Calculated properties

BaPt$_4$Au [No. 187]
functional: HSE06
volume per atom: 19.7 Å³/atom

In$_4$PAsSb$_2$ [No. 82]
functional: BEEF-vdW
volume per atom: 32.6 Å³/atom

SrHg$_2$As$_2$ [No. 166]
functional: PBEsol
volume per atom: 27.3 Å³/atom

TiZn [P4/mmm]
functional: SevenNet-l3i5 (machine-learned potential)
remark: doubtful: it relaxed to a cell whose proportions differ from the given one's by over 8%
volume per atom: 15.5 Å³/atom

BaGe$_2$Si$_2$ [No. 164]
functional: r²SCAN
volume per atom: 24.5 Å³/atom

K$_2$PdS$_2$ [No. 36]
functional: r²SCAN
volume per atom: 24.9 Å³/atom

VIr2Zn [P4/mmm]
functional: SCAN
volume per atom: 13.3 Å³/atom

3C-silicon carbide
functional: WC
volume per atom: 10.4 Å³/atom
measured: volume = 10.35 Å³/atom (diffraction)

Mg2Si2P3Bi [C2]
functional: PBEsol
volume per atom: 23.0 Å³/atom

InAlBi$_2$ [No. 160]
functional: HSE06
volume per atom: 35.2 Å³/atom

BaAg2Ge2 [I4/mmm]
functional: HSE06
volume per atom: 23.1 Å³/atom
measured: volume = 22.42 Å³/atom (diffraction)

Ta$_2$Al [No. 189]
functional: LDA
volume per atom: 16.7 Å³/atom